Relaxed structures from a DFT study of interstitial Pd in Sb2Te3 (R-3m)

They can include metastable forms and reference structures, such as a clean host or a free molecule. Learned potentials proposed many of the starting structures, and made any amorphous part.

A periodic cell (PdSb20Te30, charge +4), relaxed in r2SCAN+rVV10 with forces of up to 0.13 eV/Å left:
51
Lattice="10.7161 -3.7122 0 -4.2864 2.4748 -10.3073 0 14.8487 0" pbc="T T T"
Te -4.249 2.484 -10.295
Te -0.044 9.891 -10.284
Te 4.28 9.896 -10.296
Sb 2.251 1.326 -8.446
Sb -2.157 8.521 -8.402
Sb 4.199 12.404 -8.387
Sb 6.427 1.197 -8.288
Sb 0.02 4.926 -8.326
Sb 4.3 5.002 -8.262
Sb 2.121 8.662 -8.313
Sb 6.411 8.663 -8.3
Sb 0.002 12.392 -8.259
Sb -2.119 16.113 -8.327
Te 4.249 0.002 -6.645
Te -2.175 3.734 -6.62
Te 2.132 3.709 -6.625
Te 6.427 3.699 -6.622
Te -0.028 7.416 -6.636
Te 4.252 7.46 -6.599
Te -2.162 10.976 -6.609
Te 2.127 11.153 -6.601
Te 6.313 11.214 -6.575
Te 0.104 14.939 -6.593
Pd -2.103 13.599 -6.145
Te 6.465 -1.243 -3.707
Te -0.016 2.452 -3.681
Te 4.293 2.479 -3.694
Te 8.6 2.479 -3.71
Te 2.173 6.172 -3.745
Te 6.447 6.171 -3.686
Te 0.031 9.896 -3.692
Te 4.32 9.888 -3.7
Te 2.154 13.57 -3.705
Te 8.525 9.897 -3.551
Sb 0.035 4.996 -2.067
Sb 2.149 1.213 -2.025
Sb 6.439 1.276 -2.02
Sb 4.288 4.939 -1.998
Sb 8.584 4.956 -1.971
Sb 6.345 8.594 -1.952
Sb 2.139 8.67 -2.027
Sb 4.317 12.404 -2.018
Sb 8.568 -2.39 -1.933
Sb 0.071 12.341 -1.915
Te 4.303 -0.009 -0.02
Te 8.608 0.064 -0.015
Te 2.144 3.664 -0.021
Te 6.43 3.718 -0.004
Te 10.701 3.71 -0.015
Te 2.129 11.12 -0.002
Te 6.392 11.131 0

A periodic cell (PdSb20Te30), relaxed in r2SCAN+rVV10:
51
Lattice="10.7161 -3.7122 0 -4.2864 2.4748 -10.3073 0 14.8487 0" pbc="T T T"
Te 0.012 9.899 -10.295
Te 2.151 13.62 -10.305
Sb 0.02 12.391 -8.363
Sb -2.122 16.104 -8.358
Sb 2.144 1.23 -8.325
Sb 6.44 1.216 -8.336
Sb 0.015 4.945 -8.338
Sb 4.299 4.915 -8.349
Sb -2.156 8.622 -8.344
Sb 2.135 8.684 -8.335
Sb 6.433 8.654 -8.337
Sb 4.291 12.377 -8.341
Te 4.284 0.002 -6.634
Te -2.16 3.715 -6.634
Te 2.134 3.724 -6.637
Te 6.416 3.711 -6.636
Te -0.027 7.437 -6.636
Te 4.301 7.431 -6.597
Te 2.124 11.147 -6.639
Te 6.411 11.141 -6.619
Te -2.162 11.163 -6.622
Te -0.012 14.861 -6.638
Pd 6.437 8.658 -5.172
Te 6.445 -1.239 -3.674
Te 0.011 2.464 -3.674
Te 4.305 2.469 -3.678
Te 8.578 2.472 -3.679
Te 2.156 6.174 -3.669
Te 6.444 6.19 -3.691
Te 0.024 9.885 -3.674
Te 4.318 9.867 -3.688
Te 8.553 9.885 -3.714
Te 2.171 13.596 -3.676
Sb 8.565 -2.443 -1.968
Sb 2.128 1.241 -1.975
Sb 6.422 1.258 -1.975
Sb 4.267 4.929 -1.954
Sb 8.567 4.949 -1.975
Sb -0.001 4.959 -1.981
Sb 6.428 8.667 -1.954
Sb 0.008 12.349 -1.976
Sb 4.296 12.409 -1.966
Sb 2.126 8.647 -1.949
Te 0.008 -0.004 -0.003
Te 4.282 0.001 0
Te 8.573 -0.001 -0.002
Te 2.148 3.709 -0.003
Te 6.424 3.713 0
Te 10.711 3.703 -0.007
Te 8.575 7.424 -0.001
Te 2.132 11.135 -0.016

A periodic cell (PdSb20Te30), relaxed in r2SCAN+rVV10:
51
Lattice="10.7161 -3.7122 0 -4.2864 2.4748 -10.3073 0 14.8487 0" pbc="T T T"
Te -4.272 2.487 -10.306
Te 0.035 2.488 -10.289
Te 4.317 2.481 -10.291
Te -2.122 6.202 -10.284
Te 2.173 6.206 -10.283
Te -4.257 9.91 -10.292
Te 0.02 9.915 -10.285
Te 4.309 9.899 -10.3
Te -2.105 13.625 -10.272
Te 2.168 13.625 -10.292
Sb 4.303 12.388 -8.379
Sb 2.179 1.249 -8.317
Sb 6.471 1.268 -8.331
Sb 0.026 4.943 -8.329
Sb 4.315 4.939 -8.314
Sb 2.178 8.648 -8.297
Sb -2.102 8.674 -8.304
Sb 6.455 8.65 -8.325
Sb 0.022 12.417 -8.321
Sb -2.11 16.108 -8.348
Te 4.299 -0.007 -6.61
Te -2.127 3.735 -6.63
Te 2.159 3.721 -6.617
Te 6.436 3.726 -6.607
Te 0.018 7.446 -6.615
Te 4.3 7.428 -6.616
Te -2.147 11.168 -6.617
Te 2.198 11.178 -6.57
Te 6.414 11.186 -6.611
Te -0.004 14.876 -6.628
Pd 4.316 12.369 -5.052
Te 6.461 -1.214 -3.693
Te 0.061 2.476 -3.654
Te 8.613 2.476 -3.657
Te 6.458 6.198 -3.657
Te 0.041 9.892 -3.655
Te 4.335 9.869 -3.69
Te 8.623 9.896 -3.652
Te 2.172 13.616 -3.677
Te 4.327 2.492 -3.646
Te 2.187 6.2 -3.649
Sb 8.618 -2.486 -1.966
Sb 8.599 4.965 -1.975
Sb 4.307 12.386 -2.037
Sb 2.189 1.301 -1.935
Sb 6.445 1.302 -1.926
Sb 0.008 4.972 -1.949
Sb 4.303 4.993 -1.946
Sb 2.146 8.655 -1.919
Sb 6.455 8.67 -1.941
Sb 0.006 12.363 -1.929

A periodic cell (PdSb38Te57), relaxed in r2SCAN+rVV10:
96
Lattice="-4.2864 9.8991 -10.3073 -15.0026 3.7122 0 -4.2864 12.3739 10.3073" pbc="T T T"
Te -4.286 9.901 -10.303
Sb -17.156 12.376 -8.329
Sb -12.869 12.364 -8.322
Sb -8.572 12.359 -8.319
Te -4.293 7.425 -6.622
Te -15.008 11.136 -6.623
Te -10.721 11.131 -6.62
Te -6.429 11.133 -6.621
Te -17.144 14.847 -6.628
Te -12.86 14.841 -6.624
Te -8.576 14.837 -6.63
Te -10.717 6.189 -3.681
Te -6.425 6.19 -3.682
Te -17.14 9.901 -3.68
Te -12.852 9.899 -3.68
Te -8.566 9.897 -3.682
Te -4.282 9.897 -3.677
Te -14.995 13.611 -3.676
Te -10.71 13.612 -3.676
Te -6.428 13.612 -3.681
Te -17.152 17.319 -3.68
Te -12.854 17.33 -3.702
Te -8.566 17.319 -3.676
Sb -12.865 4.952 -1.978
Sb -8.572 4.964 -1.982
Sb -4.278 4.961 -1.978
Sb -14.992 8.662 -1.977
Sb -10.711 8.663 -1.98
Sb -6.42 8.664 -1.98
Sb -17.138 12.371 -1.975
Sb -12.849 12.376 -1.981
Sb -8.566 12.374 -1.981
Sb -19.29 16.087 -1.979
Sb -15.013 16.085 -1.974
Sb -10.697 16.085 -1.964
Sb -6.427 16.091 -1.975
Sb -17.151 19.795 -1.978
Sb -12.858 19.801 -1.965
Sb -8.564 19.792 -1.974
Te -10.716 3.713 0.006
Te -6.43 3.71 0.002
Te -2.142 3.708 -0.004
Te -12.858 7.424 -0.002
Te -8.572 7.424 0.005
Te -4.285 7.43 0.002
Te -15.003 11.134 0.008
Te -10.717 11.136 0.003
Te -6.434 11.134 0.005
Te -17.145 14.849 0.004
Te -12.86 14.847 0.006
Te -8.572 14.847 -0.003
Te -19.285 18.562 0.005
Te -15.002 18.563 -0.004
Te -10.718 18.561 0.001
Te -21.435 22.276 -0.004
Te -17.149 22.269 0.003
Te -12.86 22.272 -0.002
Sb -14.997 6.184 1.98
Sb -10.705 6.166 1.972
Sb -6.429 6.159 1.965
Sb -17.15 9.893 1.98
Sb -12.87 9.908 1.975
Sb -8.576 9.894 1.988
Sb -4.281 9.906 1.977
Sb -15.004 13.606 1.984
Sb -10.739 13.612 1.967
Sb -6.419 13.612 1.973
Sb -17.147 17.323 1.988
Sb -12.869 17.325 1.982
Sb -8.582 17.319 1.987
Sb -19.294 21.04 1.975
Sb -15.014 21.033 1.983
Sb -10.718 21.034 1.985
Te -15.005 8.665 3.683
Te -10.711 8.665 3.713
Te -6.436 8.654 3.707
Te -17.151 12.37 3.684
Te -12.865 12.376 3.682
Te -8.58 12.375 3.706
Te -19.285 16.09 3.684
Te -15.003 16.086 3.687
Te -10.725 16.086 3.677
Te -6.436 16.086 3.677
Te -17.151 19.804 3.683
Te -12.864 19.8 3.684
Pd -8.573 9.898 5.135
Te -15.001 11.138 6.625
Te -10.702 11.138 6.605
Te -6.446 11.127 6.598
Te -17.145 14.846 6.625
Te -12.854 14.856 6.635
Te -8.573 14.857 6.629
Te -19.29 18.564 6.628
Sb -15 13.615 8.327
Sb -10.715 13.635 8.344
Sb -6.441 13.63 8.334

A periodic cell (PdSb38Te57), relaxed in r2SCAN+rVV10:
96
Lattice="-4.2864 9.8991 -10.3073 -15.0026 3.7122 0 -4.2864 12.3739 10.3073" pbc="T T T"
Sb -17.145 12.365 -8.356
Sb -12.851 12.357 -8.352
Sb -8.574 12.35 -8.36
Te -4.284 7.417 -6.679
Te -14.996 11.132 -6.672
Te -10.708 11.12 -6.677
Te -6.432 11.126 -6.679
Te -17.146 14.851 -6.674
Te -12.824 14.864 -6.621
Te -8.604 14.857 -6.649
Pd -10.718 16.068 -5.061
Te -10.713 6.189 -3.661
Te -6.429 6.188 -3.662
Te -17.145 9.905 -3.658
Te -8.564 9.906 -3.654
Te -4.284 9.904 -3.663
Te -15.016 13.607 -3.664
Te -10.704 13.574 -3.697
Te -6.425 13.618 -3.654
Te -17.143 17.331 -3.662
Te -8.569 17.333 -3.715
Te -12.877 17.351 -3.691
Te -12.852 9.908 -3.648
Sb -12.841 4.956 -1.974
Sb -8.561 4.958 -1.978
Sb -4.27 4.961 -1.981
Sb -14.99 8.662 -1.969
Sb -10.706 8.674 -1.985
Sb -6.413 8.667 -1.983
Sb -17.133 12.387 -1.985
Sb -12.865 12.385 -1.961
Sb -8.539 12.375 -1.957
Sb -19.28 16.101 -1.98
Sb -14.999 16.087 -1.968
Sb -10.71 16.094 -2.048
Sb -6.414 16.088 -1.964
Sb -17.135 19.811 -1.98
Sb -12.854 19.839 -1.956
Sb -8.581 19.832 -1.969
Te -10.712 3.714 -0.01
Te -6.429 3.713 -0.013
Te -2.138 3.724 -0.012
Te -12.854 7.423 -0.005
Te -8.573 7.424 -0.013
Te -4.29 7.42 -0.006
Te -15.001 11.135 -0.016
Te -10.721 11.138 -0.01
Te -6.419 11.132 -0.017
Te -17.147 14.855 -0.013
Te -12.85 14.857 -0.026
Te -8.577 14.852 -0.02
Te -19.29 18.564 -0.02
Te -15.008 18.553 -0.016
Te -10.718 18.552 -0.025
Te -21.436 22.279 -0.013
Te -17.147 22.285 -0.01
Te -12.86 22.28 -0.013
Sb -6.438 6.178 1.907
Sb -12.867 9.89 1.95
Sb -8.589 9.891 1.943
Sb -14.998 13.607 1.937
Sb -10.731 13.605 1.948
Sb -6.451 13.601 1.943
Sb -12.873 17.317 1.948
Sb -8.584 17.312 1.946
Sb -19.306 21.034 1.946
Sb -15.015 21.022 1.947
Sb -10.722 21.008 1.946
Sb -15.016 6.185 1.956
Sb -10.722 6.185 1.956
Sb -17.165 9.896 1.961
Sb -4.287 9.884 1.959
Sb -17.158 17.322 1.955
Te -15.005 8.661 3.636
Te -10.72 8.666 3.629
Te -17.127 12.382 3.634
Te -12.861 12.375 3.633
Te -8.579 12.366 3.625
Te -19.295 16.079 3.628
Te -15.002 16.082 3.625
Te -10.719 16.083 3.628
Te -6.431 16.081 3.628
Te -17.148 19.805 3.633
Te -12.862 19.791 3.63
Te -6.43 8.634 3.657
Te -17.153 14.859 6.649
Te -12.862 14.855 6.645
Te -8.566 14.855 6.645
Te -19.287 18.565 6.649
Te -15.003 11.143 6.651
Te -10.713 11.155 6.652
Te -6.433 11.155 6.652
Sb -15.003 13.628 8.334
Sb -10.709 13.63 8.319
Sb -6.415 13.63 8.333
Te -19.285 16.083 10.293

A periodic cell (PdSb20Te30), relaxed in r2SCAN+rVV10:
51
Lattice="10.7161 -3.7122 0 -4.2864 2.4748 -10.3073 0 14.8487 0" pbc="T T T"
Te 2.123 6.197 -10.253
Te 6.394 6.194 -10.295
Te -0.004 9.898 -10.267
Te 4.299 9.918 -10.256
Te -2.156 13.598 -10.25
Te 6.434 -1.216 -10.226
Te -0.014 2.453 -10.23
Te 4.279 2.471 -10.243
Te -2.155 6.181 -10.247
Te 2.146 13.615 -10.234
Sb -2.179 8.673 -8.367
Sb 2.196 8.669 -8.406
Sb 0.001 4.913 -8.279
Sb 4.285 4.948 -8.288
Sb 6.438 8.616 -8.286
Sb 4.292 12.349 -8.301
Sb -0.003 12.363 -8.288
Sb 2.16 1.23 -8.228
Sb 6.411 1.254 -8.218
Sb -2.173 16.064 -8.244
Te -0.006 7.484 -6.677
Te 2.115 3.74 -6.554
Te 6.42 3.764 -6.563
Te 4.255 7.443 -6.6
Te -2.167 11.132 -6.59
Te 2.161 11.124 -6.642
Te 6.409 11.115 -6.584
Te -0.019 14.839 -6.564
Te 4.256 0.02 -6.534
Te -2.206 3.665 -6.54
Pd -1.157 8.022 -4.34
Te 8.514 2.051 -3.766
Te 2.131 6.182 -3.657
Te 0.245 10.126 -3.688
Te 6.407 -1.282 -3.581
Te 0.027 2.419 -3.612
Te 4.288 2.44 -3.634
Te 6.402 6.198 -3.631
Te 4.329 9.899 -3.61
Te 8.582 9.9 -3.594
Te 2.164 13.619 -3.584
Sb 8.509 4.91 -2.022
Sb 4.229 4.971 -1.963
Sb 2.136 8.703 -1.958
Sb 8.541 -2.463 -1.885
Sb 2.134 1.255 -1.9
Sb -0.015 4.902 -1.94
Sb 6.421 8.668 -1.903
Sb 4.262 12.361 -1.88
Sb 6.318 1.203 -1.846
Sb -0.004 12.485 -1.848

A periodic cell (PdSb38Te57), relaxed in r2SCAN+rVV10:
96
Lattice="-4.2864 9.8991 -10.3073 -15.0026 3.7122 0 -4.2864 12.3739 10.3073" pbc="T T T"
Sb -17.147 12.418 -8.341
Sb -12.864 12.372 -8.34
Sb -8.584 12.366 -8.347
Te -4.31 7.41 -6.711
Te -10.724 11.14 -6.664
Te -6.442 11.133 -6.672
Te -8.582 14.85 -6.677
Te -17.135 14.875 -6.689
Te -12.857 14.857 -6.674
Te -15.004 11.16 -6.644
Pd -5.425 8.06 -4.357
Te -6.498 5.772 -3.812
Te -10.744 6.172 -3.658
Te -17.167 9.909 -3.661
Te -12.878 9.902 -3.663
Te -8.602 9.918 -3.666
Te -10.725 13.621 -3.659
Te -19.024 13.856 -3.733
Te -8.582 17.323 -3.656
Te -14.973 13.626 -3.64
Te -6.427 13.632 -3.636
Te -12.86 17.329 -3.649
Te -17.155 17.366 -3.616
Sb -6.447 8.668 -2.074
Sb -4.292 4.91 -1.997
Sb -12.881 4.965 -1.999
Sb -15.017 8.681 -1.99
Sb -10.743 8.676 -1.967
Sb -17.126 12.41 -1.985
Sb -12.849 12.385 -1.968
Sb -8.582 12.374 -1.986
Sb -14.996 16.112 -1.958
Sb -10.717 16.095 -1.972
Sb -6.437 16.114 -1.961
Sb -17.127 19.831 -1.961
Sb -12.849 19.803 -1.96
Sb -8.571 19.801 -1.962
Sb -8.641 4.948 -1.907
Sb -19.301 16.196 -1.869
Te -10.746 3.716 0.008
Te -6.445 3.707 -0.012
Te -2.155 3.699 -0.02
Te -12.871 7.422 -0.02
Te -8.581 7.431 -0.021
Te -4.305 7.422 -0.046
Te -15 11.133 -0.007
Te -10.719 11.094 -0.029
Te -6.44 11.14 -0.014
Te -12.864 14.838 -0.008
Te -8.579 14.831 0
Te -17.142 14.855 0.004
Te -19.3 18.593 0.023
Te -15.009 18.566 0.006
Te -10.731 18.552 -0.003
Te -21.446 22.269 0.014
Te -17.162 22.283 0.013
Te -12.881 22.274 -0.008
Te -8.575 22.264 0.001
Sb -10.698 6.195 1.908
Sb -6.44 6.176 1.935
Sb -17.191 9.896 1.917
Sb -12.897 9.875 1.948
Sb -4.304 9.863 1.931
Sb -10.746 13.562 1.931
Sb -6.435 13.555 1.949
Sb -8.59 17.23 1.927
Sb -10.748 21.032 1.92
Sb -15.026 6.186 1.952
Sb -8.606 9.878 1.973
Sb -15.021 13.588 1.963
Sb -17.165 17.308 1.979
Sb -12.884 17.308 1.957
Sb -15.025 21.023 1.97
Sb -19.328 21.052 2.015
Te -6.43 8.647 3.628
Te -15.031 8.662 3.623
Te -10.723 8.652 3.638
Te -17.158 12.355 3.627
Te -12.862 12.357 3.642
Te -8.579 12.351 3.638
Te -10.727 15.994 3.606
Te -19.29 16.053 3.642
Te -15.011 16.071 3.647
Te -12.859 19.794 3.644
Te -6.452 16.081 3.661
Te -17.155 19.793 3.663
Te -19.316 18.557 6.637
Te -15.015 11.14 6.661
Te -10.725 11.139 6.657
Te -6.435 11.126 6.655
Te -17.162 14.835 6.653
Te -12.899 14.839 6.684
Te -8.567 14.801 6.659
Sb -10.74 13.615 8.349
Sb -6.427 13.602 8.341
Sb -15.019 13.597 8.35

A periodic cell (PdSb20Te30), relaxed in r2SCAN+rVV10 with forces of up to 0.11 eV/Å left:
51
Lattice="10.7161 -3.7122 0 -4.2864 2.4748 -10.3073 0 14.8487 0" pbc="T T T"
Te 2.14 6.201 -10.297
Te 0.007 9.904 -10.301
Te 4.288 9.875 -10.3
Sb 2.213 1.282 -8.488
Sb -2.143 8.529 -8.496
Sb 4.231 12.41 -8.457
Sb 6.43 1.198 -8.351
Sb 0.037 4.908 -8.355
Sb 4.321 4.991 -8.353
Sb 2.129 8.686 -8.309
Sb 6.508 8.718 -8.162
Sb -2.128 16.049 -8.193
Sb -0.085 12.45 -8.121
Te 4.248 0.017 -6.694
Te 2.161 3.71 -6.693
Te 6.427 3.705 -6.687
Te -0.042 7.401 -6.683
Te -2.165 3.742 -6.617
Te 4.265 7.446 -6.61
Te -2.208 10.908 -6.558
Te 2.117 11.191 -6.588
Te 6.295 11.294 -6.503
Te 0.134 15.053 -6.471
Pd -2.08 13.577 -6.403
Te 6.439 -1.246 -3.694
Te 0.025 2.476 -3.705
Te 4.297 2.472 -3.696
Te 8.59 2.468 -3.671
Te 2.171 6.208 -3.657
Te 0.029 9.882 -3.665
Te 4.308 9.853 -3.682
Te 2.143 13.536 -3.73
Te 6.44 6.181 -3.644
Te 8.57 9.845 -3.638
Sb 2.143 1.2 -2.078
Sb 8.567 -2.469 -1.964
Sb 6.4 1.242 -1.985
Sb 8.576 4.947 -1.983
Sb 0.029 4.991 -1.987
Sb 4.263 12.381 -2.009
Sb 4.283 4.979 -1.942
Sb 6.418 8.639 -1.919
Sb 2.16 8.705 -1.944
Sb 0.009 12.343 -1.919
Te 4.262 -0.019 -0.035
Te 8.596 0.031 -0.026
Te 2.135 3.658 -0.045
Te 0.007 7.444 -0.002
Te 2.143 11.15 -0.007
Te 6.385 11.117 -0.004
Te 0.012 14.836 -0.006

A periodic cell (PdSb38Te57), relaxed in r2SCAN+rVV10:
96
Lattice="-4.2864 9.8991 -10.3073 -15.0026 3.7122 0 -4.2864 12.3739 10.3073" pbc="T T T"
Te -19.284 13.616 -10.296
Sb -12.906 12.335 -8.326
Sb -8.569 12.321 -8.344
Sb -17.168 12.356 -8.348
Te -4.286 7.412 -6.659
Te -10.71 11.124 -6.655
Te -6.422 11.116 -6.655
Te -17.145 14.836 -6.66
Te -12.851 14.81 -6.688
Te -8.597 14.807 -6.689
Te -15.011 11.115 -6.649
Te -10.709 6.195 -3.629
Te -6.43 6.197 -3.625
Te -17.147 9.911 -3.621
Te -12.848 9.907 -3.62
Te -8.568 9.91 -3.627
Te -4.296 9.903 -3.627
Te -14.997 13.603 -3.632
Te -10.715 13.603 -3.62
Te -6.443 13.608 -3.628
Te -17.175 17.314 -3.632
Te -12.874 17.296 -3.629
Te -8.566 17.315 -3.628
Sb -10.691 8.669 -1.967
Sb -17.123 12.384 -1.981
Sb -6.421 16.095 -1.976
Sb -12.812 19.794 -2.027
Sb -12.84 4.973 -1.939
Sb -8.549 4.98 -1.944
Sb -4.28 5.021 -1.907
Sb -14.971 8.69 -1.912
Sb -6.418 8.687 -1.923
Sb -12.823 12.372 -1.925
Sb -8.547 12.377 -1.912
Sb -19.311 16.078 -1.915
Sb -15.071 16.082 -1.946
Sb -10.693 16.079 -1.943
Sb -17.169 19.783 -1.922
Sb -8.51 19.796 -1.916
Te -10.714 3.708 0.013
Te -6.427 3.667 -0.005
Te -2.143 3.732 0.016
Te -12.857 7.429 0.01
Te -8.577 7.426 0.014
Te -4.298 7.449 0.025
Te -10.702 11.112 0.023
Te -6.432 11.126 0.015
Te -15.011 11.157 0.034
Te -17.178 14.84 0.004
Te -8.548 14.828 0.024
Te -12.897 14.866 0.009
Te -19.306 18.55 0.009
Te -14.986 18.57 -0.021
Te -10.708 18.555 0.002
Te -21.427 22.267 -0.001
Te -17.139 22.255 0.01
Te -12.848 22.261 -0.012
Sb -6.444 6.059 1.807
Sb -10.821 13.636 1.817
Sb -17.083 17.354 1.783
Sb -15.006 6.183 1.975
Sb -10.717 6.157 1.972
Sb -17.194 9.907 1.996
Sb -12.897 9.912 1.972
Sb -15.072 13.61 1.995
Sb -12.866 17.331 1.995
Sb -8.59 17.294 1.965
Sb -19.294 20.994 1.971
Sb -15.008 21.047 1.962
Sb -10.721 21.015 1.957
Sb -8.565 9.892 2.148
Sb -6.456 13.511 2.149
Sb -4.421 9.944 2.22
Te -12.879 12.4 3.619
Te -15.016 16.116 3.627
Te -10.73 16.067 3.621
Te -17.129 19.784 3.603
Te -10.742 8.642 3.677
Te -15.014 8.662 3.654
Te -17.161 12.364 3.718
Te -8.749 12.445 3.748
Te -6.437 16.078 3.678
Te -12.853 19.808 3.656
Te -6.469 8.402 3.798
Te -19.096 16.233 3.787
Pd -6.366 11.083 3.865
Te -15.003 11.137 6.676
Te -10.728 11.112 6.651
Te -6.386 11.164 6.679
Te -17.114 14.848 6.69
Te -12.858 14.851 6.663
Te -8.56 14.883 6.684
Te -19.282 18.616 6.696
Sb -10.686 13.584 8.281
Sb -14.963 13.614 8.365
Sb -6.421 13.683 8.387

A periodic cell (PdSb38Te57), relaxed in r2SCAN+rVV10:
96
Lattice="-4.2864 9.8991 -10.3073 -15.0026 3.7122 0 -4.2864 12.3739 10.3073" pbc="T T T"
Te -19.28 13.616 -10.293
Sb -12.886 12.34 -8.306
Sb -8.559 12.338 -8.314
Sb -17.158 12.365 -8.32
Te -4.291 7.416 -6.617
Te -15.011 11.118 -6.611
Te -10.713 11.127 -6.608
Te -6.424 11.126 -6.612
Te -17.149 14.842 -6.612
Te -12.854 14.818 -6.648
Te -8.601 14.826 -6.642
Te -10.708 6.187 -3.676
Te -6.422 6.191 -3.668
Te -17.142 9.904 -3.662
Te -12.851 9.901 -3.669
Te -8.565 9.899 -3.674
Te -4.292 9.896 -3.674
Te -14.998 13.603 -3.675
Te -10.717 13.599 -3.662
Te -6.441 13.599 -3.679
Te -17.176 17.312 -3.674
Te -12.872 17.291 -3.67
Te -8.558 17.313 -3.66
Sb -12.853 4.963 -1.961
Sb -8.56 4.968 -1.97
Sb -10.708 8.662 -1.996
Sb -17.137 12.376 -2.003
Sb -12.839 12.362 -1.95
Sb -15.077 16.072 -1.981
Sb -10.707 16.069 -1.963
Sb -6.426 16.08 -1.999
Sb -12.838 19.778 -2.025
Sb -4.287 5.002 -1.937
Sb -14.985 8.681 -1.939
Sb -6.431 8.678 -1.949
Sb -8.559 12.365 -1.942
Sb -19.328 16.065 -1.944
Sb -17.179 19.778 -1.948
Sb -8.52 19.785 -1.925
Te -10.713 3.708 0.015
Te -6.431 3.67 -0.005
Te -2.139 3.729 0.022
Te -12.856 7.428 0.01
Te -8.581 7.43 0.007
Te -4.289 7.441 0.013
Te -10.706 11.119 0.02
Te -6.439 11.128 0.005
Te -15.01 11.151 0.033
Te -17.182 14.836 0.005
Te -8.557 14.837 0.011
Te -12.895 14.856 0.014
Te -19.308 18.546 0.012
Te -14.982 18.573 -0.017
Te -10.708 18.556 0.006
Te -21.422 22.264 0.005
Te -17.143 22.254 0.011
Te -12.849 22.268 -0.005
Sb -6.432 6.077 1.831
Sb -17.075 17.359 1.82
Sb -10.8 13.644 1.852
Sb -14.994 6.191 2.001
Sb -10.71 6.174 2
Sb -17.179 9.92 2.023
Sb -12.881 9.916 1.997
Sb -15.057 13.619 2.017
Sb -12.85 17.337 2.021
Sb -8.576 17.305 1.991
Sb -19.278 21.004 2.002
Sb -10.711 21.024 1.98
Sb -14.995 21.058 1.986
Sb -8.559 9.897 2.151
Sb -4.396 9.942 2.214
Sb -6.448 13.539 2.153
Te -10.743 8.649 3.732
Te -15.013 8.666 3.7
Te -12.88 12.399 3.664
Te -15.01 16.116 3.672
Te -10.729 16.078 3.67
Te -6.439 16.088 3.726
Te -17.122 19.792 3.652
Te -12.853 19.81 3.701
Te -6.478 8.421 3.808
Te -17.166 12.376 3.763
Te -8.739 12.444 3.784
Te -19.101 16.239 3.806
Pd -6.359 11.096 3.868
Te -14.997 11.129 6.629
Te -10.727 11.106 6.611
Te -17.119 14.845 6.649
Te -12.852 14.845 6.621
Te -8.561 14.868 6.639
Te -6.399 11.15 6.665
Te -19.283 18.601 6.658
Sb -14.979 13.61 8.337
Sb -10.701 13.575 8.266
Sb -6.436 13.673 8.369

A periodic cell (PdSb20Te30), relaxed in HSE06:
51
Lattice="10.7161 -3.7122 0 -4.2864 2.4748 -10.3073 0 14.8487 0" pbc="T T T"
Te 0.019 9.9 -10.294
Te 2.145 13.613 -10.299
Sb 0.001 12.38 -8.362
Sb -2.132 16.097 -8.362
Sb 2.149 1.233 -8.333
Sb 6.436 1.209 -8.344
Sb 0.019 4.942 -8.345
Sb 4.297 4.921 -8.35
Sb -2.155 8.63 -8.343
Sb 2.145 8.679 -8.337
Sb 6.437 8.659 -8.325
Sb 4.305 12.365 -8.343
Te 4.278 -0.002 -6.666
Te -2.161 3.713 -6.669
Te 2.131 3.724 -6.664
Te 6.415 3.706 -6.668
Te -0.027 7.435 -6.674
Te 2.121 11.151 -6.682
Te -0.007 14.864 -6.682
Te 4.307 7.435 -6.615
Te 6.416 11.14 -6.63
Te -2.17 11.156 -6.631
Pd 6.434 8.66 -5.169
Te 6.446 6.191 -3.678
Te 4.321 9.873 -3.675
Te 8.551 9.881 -3.698
Te 6.446 -1.231 -3.645
Te 0.014 2.461 -3.648
Te 4.306 2.474 -3.643
Te 8.582 2.475 -3.643
Te 2.152 6.17 -3.628
Te 0.022 9.884 -3.629
Te 2.172 13.598 -3.638
Sb 8.563 -2.449 -1.969
Sb 2.125 1.243 -1.968
Sb 6.424 1.263 -1.967
Sb 4.278 4.94 -1.952
Sb -0.005 4.958 -1.974
Sb 8.553 4.958 -1.971
Sb 2.144 8.657 -1.95
Sb 6.425 8.665 -1.966
Sb -0.002 12.356 -1.974
Sb 4.298 12.402 -1.969
Te 4.28 -0.007 0
Te 8.574 -0.002 -0.003
Te 2.151 3.717 -0.003
Te 6.422 3.715 -0.002
Te 0 7.424 -0.01
Te 8.574 7.423 -0.002
Te 2.126 11.134 -0.018
Te 0.01 14.844 -0.003

A periodic cell (PdSb20Te30, charge +4), relaxed in HSE06:
51
Lattice="10.7161 -3.7122 0 -4.2864 2.4748 -10.3073 0 14.8487 0" pbc="T T T"
Te -4.246 2.486 -10.293
Te -0.03 9.898 -10.286
Te 4.291 9.888 -10.293
Te 2.094 13.604 -10.303
Sb 2.252 1.323 -8.451
Sb -2.156 8.523 -8.416
Sb 4.201 12.395 -8.397
Sb 6.436 1.193 -8.296
Sb 0.02 4.926 -8.33
Sb 4.297 4.999 -8.267
Sb 2.122 8.652 -8.319
Sb 6.415 8.661 -8.299
Sb 0.005 12.383 -8.256
Sb -2.132 16.104 -8.318
Te 4.276 -0.003 -6.677
Te -0.035 7.42 -6.658
Te -2.174 3.728 -6.635
Te 2.135 3.71 -6.645
Te 6.438 3.694 -6.643
Te 4.25 7.452 -6.609
Te -2.136 10.982 -6.635
Te 2.137 11.151 -6.625
Te 6.31 11.185 -6.596
Te 0.111 14.911 -6.619
Pd -2.099 13.602 -6.131
Te 6.461 -1.245 -3.686
Te -0.028 2.456 -3.651
Te 4.29 2.5 -3.683
Te 8.601 2.477 -3.688
Te 2.165 6.18 -3.722
Te 6.442 6.183 -3.671
Te 0.04 9.9 -3.675
Te 4.306 9.888 -3.675
Te 2.154 13.582 -3.697
Te 8.502 9.913 -3.551
Sb 0.036 5.004 -2.056
Sb 2.151 1.211 -2.019
Sb 6.431 1.276 -2.017
Sb 4.295 4.944 -1.985
Sb 8.589 4.959 -1.969
Sb 6.348 8.6 -1.954
Sb 2.136 8.679 -2.013
Sb 4.314 12.415 -2.013
Sb 8.557 -2.39 -1.926
Sb 0.07 12.342 -1.916
Te 4.295 -0.012 -0.007
Te 8.595 0.054 -0.018
Te 2.15 3.673 -0.022
Te 6.434 3.714 -0.006
Te 10.696 3.712 -0.013
Te 2.115 11.13 -0.008
